Calculated properties

| crystal | space group | case | method | remark | result | experiment |
|---|---|---|---|---|---|---|
| α-sodium monouranate | - | - | r²SCAN | - | cell volume per atom 13.8 Å3/atom | Na2UO4 (Pccn): volume = 14.49 Å³/atom (diffraction) |
| KSrNb2O6F | Imma | - | DD-r²SCANH with spin-orbit coupling | - | computed band gap Eg 5.06 eV | - |
| InAsS4 | I-4 | - | HSE06 | - | computed lowest direct bandgap 3.31 eV; computed band-gap energy (incl. SOC) 2.93 eV | - |
| PbAuO2 | P-1 | - | r²SCAN | - | maximum directional lattice thermal conductivity at 300 K from the Boltzmann transport equation with r2SCAN 3.72 W/(m·K) | - |
| SbAsSe3 | P21/c | temperature: 300 | r²SCAN+rVV10 | - | κL,c(300 K) from DFT (r2SCAN) + phonon BTE 2.61 W/(m·K) | - |
| AcAs | Fm-3m | temperature: 300, bands: hse06, carriers: holes, doping: 19 | strained cells' levels (r²SCAN, without spin-orbit coupling) | - | deformation potential E_def of the valence band 2.8 eV | - |
| antimony(III) selenide | Pnma | - | AMSET without the carriers' screening of phonons (r²SCAN's bands fitted to HSE06's, with spin-orbit coupling) | - | ratio of POP to total scattering rate for holes in the pristine crystal at T = 900 K 89 %; thermoelectric power factor (PF) anisotropy ratio, best/worst axis, with hole doping optimized for the best axis (AMSET, T = 900 K) 5.0; maximum p-type power factor along the best axis at 900 K from AMSET 13.1 μW/(cm K²); p-type conductivity at p = 10¹⁹ cm⁻³ and 900 K (AMSET) 5 S/cm; μh (p = 10¹⁹ cm⁻³, 900 K, AMSET) 3 cm²/Vs | - |
| trigonal dichromium trisulfide | - | - | r²SCAN | - | formation energy per atom -1.04 eV per atom | Cr2S3 (phase not stated): formation enthalpy = -110 kcal/mol (298 K) |
| TiSeCl | Pnma | - | r²SCAN+D4 | only rough, in a semimetal | ωp,mid/ωp,max (principal values) 0.12 | - |
| Ba3SrZn2W2O12 | R3m | (0001) surface plane | r²SCAN | may be polar | surface energy γ 1.63 J m⁻² | - |
| Na2Mg3Mo4O16 | P1 | - | r²SCAN | - | electron effective mass in the lightest direction 23.45 mₑ; energy separation to the next conduction band at the CBM 0.16 eV; minimum energy separation to the next conduction band for states near the CBM 0.07 eV; magnitude of the exchange splitting of the conduction band edge 0.00 eV; mh* along the lightest direction 37.40 mₑ; energy separation to the next band at the valence band maximum 0.08 eV | - |
| chalcopyrite LiInSe2 | I-42d | - | HSE06+D3 | - | HSE06 maximum zone-center phonon frequency without the non-analytical term correction 390 1/cm; HSE06 differential Raman cross section per unit volume of the most intense peak above 50 cm⁻¹ 1185.0 10⁻⁹ per cm and steradian; HSE06 area fraction of the strongest peak in the Raman spectrum 47 %; sum of HSE06 scattering efficiencies of all Raman peaks above 50 cm⁻¹ excluding longitudinal optical phonons 2499.3 10⁻⁹ per cm and steradian; dominant Raman peak frequency from the HSE06 hybrid functional 172 1/cm | - |